Simulation summary

When C₅H₉NO₃S in P1 is calculated with HSE06+D3(BJ), the calculated smallest direct gap is 5.721 eV. We ran GGA-PBEsol on HgLiTe₂Tl in I4̄m2 and found that its calculated smallest direct gap is 0.925 eV. When naphthalene in P2₁/c (pressurized to 1.5 GPa) is calculated with TASK, the calculated smallest direct gap is 3.603 eV. In the lab, C10H8 (P21/c) at ambient pressure shows a band gap of 5.0 eV (lower end of the quoted range of measured gaps). We ran PBEsol+U on γ-CuBr in F-43m and found that its calculated smallest direct gap is 1.233 eV. In the lab, CuBr (F-43m) shows a band gap of 3.0 eV (zincblende, direct, approximate). When strontium trisulfide in Aea2 is calculated with vdW-DF3-opt1, the calculated smallest direct gap is 1.046 eV. When C₁₂H₁₂CrO₆ in R3 (pressurized to 1.5 GPa) is calculated with HSE06+D3(BJ), the calculated smallest direct gap is 4.478 eV. We ran LAK on Al₂SnTe in I4̄2d (fixed Al₂SnSe cell) and found that its calculated smallest direct gap is 1.578 eV. We ran r²SCAN on Al₄As₄InSb in I4̄m2 ((001) in-plane biaxial strain of +1.6%) and found that its calculated smallest direct gap is 1.297 eV. We ran GGA-PBEsol on AgBC₄N₃P in R3m (+2.4% strain applied along the [112̄0] axis) and found that its calculated smallest direct gap is 3.786 eV. We ran HSE on Ag₂GeSTe₂ in Cmc2₁ (+0.8% strain applied along the [100] axis) and found that its calculated smallest direct gap is 0.880 eV and its median optical transition energy E_med is 3.728 eV. We ran HSEsol+SOC on AlAu₂Ti₂Tl in P4̄m2 and found that its calculated smallest direct gap is 0.819 eV, its reciprocal of the direction-averaged inverse hole effective mass is 1.060 mₑ, its Voigt–Reuss–Hill shear modulus is 54.65 GPa, its Young's modulus E in the Hill approximation is 144.7 GPa, its second-order elastic constant C11 is 221.1 GPa and its second-order elastic constant C12 is 79.38 GPa. When 1T-titanium disulphide is calculated with HSE06+D3(BJ), the calculated smallest direct gap is 1.155 eV. We ran HSE06+D3 on C₃₀H₂₀ in P1̄ (pressurized to 2 GPa) and found that its calculated smallest direct gap is 2.100 eV. We ran GGA-PBEsol on PbGe3Se2Te2 in Fmm2 (on the lattice of Sn3PbSe2Te2) and found that its calculated smallest direct gap is 0.547 eV. When Ag₃BGa₂O₁₂Zn₆ in I222 ((010) in-plane biaxial strain of +2.25%) is calculated with HSE, the calculated smallest direct gap is 1.696 eV. When AlGaSe₂ in P6̄m2 is calculated with PBEsol+D3(BJ), the calculated smallest direct gap is 1.363 eV. When corundum-type diindium trioxide in R3̄c is calculated with BLYP, the calculated smallest direct gap is 0.658 eV. Measurements on In2O3 (cubic bixbyite, Ia-3) find an optical gap of 3.75 eV. We ran HSE12s on AgGaO₈Se₂ in C2/m (uniaxial [001] strain of +3.6%, laterally clamped) and found that its calculated smallest direct gap is 4.030 eV. When Cl₂Sr₂Te in R3̄m (fixed Sr₂TeBr₂ cell) is calculated with rev-vdW-DF2, the calculated smallest direct gap is 2.763 eV. When Cu₂HgIn₂Se₅ in Cm is calculated with HSE, the calculated smallest direct gap is 0.401 eV. When sodium tetrahydridoborate in Cmcm is calculated with HSE06@PBE, the calculated smallest direct gap is 7.900 eV. When alpha-tungsten(VI) chloride is calculated with r²SCAN+rVV10, the calculated smallest direct gap is 1.804 eV. We ran WC on 2H-copper aluminum dioxide in P6₃/mmc and found that its calculated smallest direct gap is 2.460 eV. When CBr3F3Ge in C2/m (at 1 GPa) is calculated with rVV10, the calculated smallest direct gap is 2.744 eV. We ran DD-PBE0 on BaNiO3 in P63mc (-1% biaxial strain in the (10-10) plane) and found that its calculated smallest direct gap is 2.873 eV. When phosphorus(III) fluoride in P6₃ (pressurized to 3 GPa) is calculated with HSE06+D3(BJ), the calculated smallest direct gap is 7.520 eV. When C₂H₁₀N₂Se₅ in P2₁2₁2 is calculated with DD-r²SCANH, the calculated smallest direct gap is 2.352 eV. We ran r²SCAN on AsTaO4 in Cmc21 and found that its calculated smallest direct gap is 3.363 eV. We ran DD-r²SCANH on GaLaN₂ in P3₁21 (uniaxial [0001] strain of -3.6%, laterally clamped) and found that its calculated smallest direct gap is 4.368 eV. We ran GGA-PBEsol on Cs₂HfNa₂Se₄ in C222 (fixed Cs₂Ag₂HfSe₄ cell) and found that its calculated smallest direct gap is 2.511 eV. We ran DD-r²SCANH on Ba₂O₆SrU in R3̄ and found that its calculated smallest direct gap is 5.226 eV. When copper cyanide in P6mm (+2.4% biaxial strain in (112̄0), no Poisson relaxation) is calculated with rev-vdW-DF2, the calculated smallest direct gap is 1.719 eV.